Simulation summary

Within r²SCAN+rVV10, cubic BSb is found to have a direction-averaged hole mass mh (harmonic mean) of 0.194 m_e.
ZrTi3Si2Ge2 (space group No. 6) (ε_biax = +1.6% in the (010) plane, all other strains zero) was studied in DFT-r2SCAN, where its mean distance to the closest neighbouring atom equals 2.575 Å, its smallest first-neighbour distance of zirconium equals 2.688 Å and its maximum distance from Zr to its first-shell neighbors equals 3.037 Å.
Within WC, Li8PbO6 (space group R-3) is found to have an atomic volume of 9.4 Å³ per atom. When it is measured, the volume is 9.24 Å³/atom (diffraction).
Within DFT-PBEsol, HfZrV2Si4 (space group No. 47) is found to have a N(E) within ~0.2 eV of EF of 0.572 states/eV per atom.
Within DFT-r2SCAN, La2ScAlO6 (space group P4/mmm) is found to have a me* of 0.59 m_e.
TiZrC2 (space group No. 123) was studied in SCAN, where its N(E) within ~0.2 eV of EF equals 0.132 states/eV per atom.
GeSnSSe (space group No. 160) was studied in DFT-PBEsol, where its minimum optical phonon frequency ω_min at the Γ point (imaginary modes negative) equals 63.63 1/cm.
Within DFT-PBEsol, a sheet of Cr2F3Cl3 (+2.4% uniaxial strain in its plane, at right angles to a shortest lattice vector) is found to have a largest local magnetic moment (spin contribution) of 2.719 Bohr magnetons, an energy relative to the unstrained structure of 2.432 meV atom⁻¹ and an in-plane uniaxial stress (+ tensile, − compressive) of 1.123 N/m.